Calculated properties

| Formula | Symmetry | System | Functional | Remark | Result | measured |
|---|---|---|---|---|---|---|
| ScInN2 | R-3m | - | PET-OMat-S+D3(BJ) (machine-learned potential) | - | lowest optical phonon at the zone centre (negative if imaginary) 143.1 cm⁻¹ | - |
| hexagonal N2W | P6_3/mmc, No. 194 | uniaxial strain ε = -2.4% along [0001] | GGA-PBE | - | volume 10 Å³ per atom | unstrained N2W (R-3m): volume = 13.18 Å³/atom (diffraction) |
| rhombohedral CdMnSeTe | R3m, No. 160 | without spin polarization | r²SCAN | - | volume 25 Å³ per atom | - |
| tetragonal AsLaOZn | P4/nmm, No. 129 | at 4 gigapascals | GGA-PBEsol | - | lattice constant a 4.011 Å; lattice constant c 8.702 Å; density 7.002 g/cm³; mean distance to the nearest neighbour 2.435 Å; mean distance from the Zn site to its 4 nearest neighbours 2.526 Å | AsLaOZn (P4/nmm) at ambient pressure: a = 4.103, c = 9.078 Å (powder, X-ray diffraction) |
| rhombohedral AuMn2NiSb2 | R3m, No. 160 | - | GGA-PBEsol | - | energy of formation 0.0 eV per atom | - |
| NbWMo2S8 | Imm2 | - | r2SCAN+D3(BJ) | - | energy of formation -1.1 eV per atom | - |
| cubic Ga3In5Pd4 | P-43m, No. 215 | - | MACE-MPA-0 (machine-learned potential) | without LO-TO splitting | top optical phonon 175 cm⁻¹ | - |
| tetragonal Al2BiSb | P-4m2, No. 115 | - | PBE0 | - | computed band gap 1.9 eV | - |
| rhombohedral MoNb3O6 | R3, No. 146 | (0001) biaxial strain, ε = -0.5% | CHGNet 0.3.0 (machine-learned potential) | - | volume 12 Å³ per atom | - |
| α-O8V2Zn3 | - | - | SevenNet-0+D3(BJ) (machine-learned potential) | - | volume 11 Å³ per atom | - |
| tetragonal FeMnNi3Pd3 | P-4m2, No. 115 | - | SevenNet-0 (machine-learned potential) | - | energy of formation 0.0 eV per atom | - |
| orthorhombic Ga2InLu2N7Sc2 | Imm2, No. 44 | - | r²SCAN | - | hole mass (harmonic mean over directions) 0.450 m_e | - |
| hexagonal CdS2Zn | P6_3mc, No. 186 | P3m1 atomic arrangement with 50% mixed pairs | r²SCAN | - | volume 22 Å³ per atom | - |
| TiCo4Al8 | I4/mmm | - | PW91 | - | computed band gap 0.0 eV | - |
| cubic Ag6AsO8P | P23, No. 195 | at 16 gigapascals | SCAN | - | computed band gap 0.0 eV | - |
| rock-salt PbTe | - | - | GFN1-xTB (tight binding) | - | volume 30 Å³ per atom | volume = 33.73 Å³/atom (diffraction) |